## trigonal BiGeAsO6 in P312, no. 149
DFT-HSE06 results
theoretical least direct gap: 4.26 eV
theoretical band gap with spin-orbit coupling: 3.27 eV

## rhombohedral CaHfO3 in R3c, no. 161
DFT-HSE06 results
theoretical least direct gap: 6.41 eV

## orthorhombic ordered In0.75Ga0.25N in Pmn2_1, no. 31
r²SCAN+rVV10 results
theoretical least direct gap: 0.44 eV

## orthorhombic Al3BS6 in Pmn2_1, no. 31
DFT-HSE06 results
theoretical least direct gap: 3.20 eV

## monoclinic CaAlTiN3 in Cc, no. 9
DFT-HSE06 results
theoretical least direct gap: 3.92 eV
density: 3.34 g/cm³
energy above competing phases: 40 meV/atom

## orthorhombic SrPb4Te5 in Immm, no. 71
DFT-HSE06 results
theoretical least direct gap: 1.60 eV

## LaZnO2F in Pnma
DFT-HSE06 results
theoretical least direct gap: 3.87 eV
density: 6.42 g/cm³
energy above competing phases: 198 meV/atom

## monoclinic CsAgSnTe3 in C2/c, no. 15
DFT-HSE06 results
theoretical least direct gap: 0.74 eV

## SrBiO3 in P21/c
DFT-HSE06 results
theoretical least direct gap: 2.26 eV
density: 7.45 g/cm³
energy above competing phases: 11 meV/atom

## CuAuWTe4 in I222
DFT-HSE06 results
theoretical least direct gap: 1.18 eV

## delafossite CuRhO2
DFT-HSE06 results
theoretical least direct gap: 3.01 eV
theoretical band gap with spin-orbit coupling: 2.27 eV
expt.: band gap 1.9 eV (3-layer polytype, powder, absorption edge in diffuse reflectance)

## WZ InP
DFT-HSE06 results
theoretical least direct gap: 1.48 eV
expt.: InP (P63mc): band gap 1.42 eV (nanostructure, 300 K, photoluminescence)